| Crystal | Symmetry | Case | observed | Functional | Remark | Result |
|---|---|---|---|---|---|---|
| SiTe2 | I4/mcm, tetragonal | - | - | WC | doubtful | density of electronic states g(E) within roughly 0.2 eV on either side of the Fermi level 0.428 states/eV per atom |
| Y5Cu4Ga | P4/mmm | +2.4% uniaxial strain along [001], other dimensions held | - | PBEsol | - | density of electronic states g(E) within roughly 0.2 eV on either side of the Fermi level 0.646 states/eV per atom; stress along the uniaxial loading direction (positive for tension) 2.952 GPa |
| CoNi2 | Cmcm | - | - | PBEsol+DMFT | - | calculated bandgap 0.00 eV |
| fcc Co | - | - | Debye temperature 410 K (cubic); Co (hcp, P63/mmc): longitudinal speed of sound 5798 m/s (polycrystal), transverse speed of sound 3037 m/s (polycrystal) | MEAM (force field) | - | speed of sound (longitudinal, polycrystalline) 5.946 km/s; S-wave velocity of the polycrystalline material 3.162 km/s; Debye temperature (elastic) 472.2 K |
| Sr2Au3Ag4 | Fmmm | +0.75% uniaxial strain along [001] | - | MACE-MPA-0 (machine-learned potential) | - | strain energy per atom 0.282 meV atom⁻¹; stress along the uniaxial loading direction (positive for tension) 0.535 GPa |
| PtSnTe6Ti | Cm, monoclinic | - | - | mBEEF | doubtful: it includes the strain energy of another functional's geometry | formation energy -0.40 eV/atom |
| BiTiZr2 | Cmcm, orthorhombic | - | - | PET-MAD-S 1.6 (machine-learned potential) | doubtful: it relaxed to a cell whose proportions differ from the given one's by over 8% | formation energy -0.16 eV/atom |
| CaFSbSe2 | P4/nmm, tetragonal | - | - | PET-MAD-S 1.6+D3(BJ) (machine-learned potential) | - | formation energy -1.89 eV/atom |
| BaEuIrZn6 | P3m1, trigonal | - | - | HSE06 | - | volume 21.3 A^3/atom |
| Sn3PbO | Cmcm | - | - | AM05 | - | density of electronic states g(E) within roughly 0.2 eV on either side of the Fermi level 0.428 states/eV per atom |
| O1-NiO2 | P-3m1 | +1.5% uniaxial strain along [0001] | - | HSE06+D3 | - | cell parameter a 2.759 Å; mass density 4.904 g/cc; average nearest-neighbor distance 1.846 Å; shortest O–neighbor distance in the first coordination shell 1.846 Å; longest O bond length in the first coordination shell 1.846 Å |
| Cu2SnTe3 | Cc, monoclinic | Cc order | Cu2SnTe3 (phase not stated): formation enthalpy -0.205 eV/atom (298 K, EMF) | PET-OMat-S (machine-learned potential) | - | formation energy -0.15 eV/atom |
| RuRh2In3 | I4/mmm | +1.5% biaxial strain in the (001) plane | - | PET-MAD-S 1.6 (machine-learned potential) | - | volume 16.8 A^3/atom |
| ordered TiRhGa0.5Al0.5 | P-6m2, hexagonal | - | - | HSE06 | - | volume 14.5 A^3/atom |
| AlCu4 | P2_13, cubic | -1% biaxial strain in the (110) plane | - | EAM (force field) | - | strain energy per atom 0.697 meV atom⁻¹; average in-plane stress (tensile positive) -0.854 GPa |
| Cl6InMgTi | P312, trigonal | - | - | SevenNet-l3i5 (machine-learned potential) | - | volume 28.0 A^3/atom |
| LuNi3Si2 | P6/mmm, hexagonal | +1.5% biaxial strain in the (0001) plane | - | r2SCAN | - | cell parameter a 5.155 Å; lattice parameter c 3.552 Å; mass density 8.273 g/cc; average nearest-neighbor distance 2.427 Å; shortest Lu–neighbor distance in the first coordination shell 2.976 Å; longest Lu bond length in the first coordination shell 3.130 Å |
| Ag2SbGaTe4 | Fmm2 | - | - | rMS-RPBEl | - | density of electronic states g(E) within roughly 0.4 eV on either side of the Fermi level 0.173 states/eV per atom |
| CGe3Pb8 | P3m1, trigonal | - | - | HSE06 | - | density of electronic states g(E) within roughly 0.4 eV on either side of the Fermi level 0.218 states/eV per atom |
| GePt3 | I4/mcm, tetragonal | at 3 GPa | - | PBEsol | - | volume 14.8 A^3/atom |
| ordered Ga0.5Al0.5P0.25Sb0.75 | P1, triclinic | P1 order with 42% unlike pairs | - | PET-OMAD-S+D3(BJ) (machine-learned potential) | - | bulk modulus K 60 GPa |
| C5H12N2S | P2_1/c, monoclinic | at 1 GPa | - | MS0 | doubtful | CBM effective mass 3.64 mₑ |
| Se2Sn | P6_3/mmc, hexagonal | - | Se2Sn (P-3m1): volume 25.73 Å³/atom (diffraction) | rVV10 | - | volume 26.3 A^3/atom |
| Nb7W | I4/mmm | - | - | PET-OMat-S (machine-learned potential) | - | Hill-averaged shear modulus GH 9.97 GPa; aggregate Young's modulus Y (VRH) 29.38 GPa; single-crystal elastic constant C11 199.1 GPa; single-crystal elastic constant C12 197.3 GPa; single-crystal elastic constant C13 153.7 GPa; single-crystal elastic constant C33 238.1 GPa |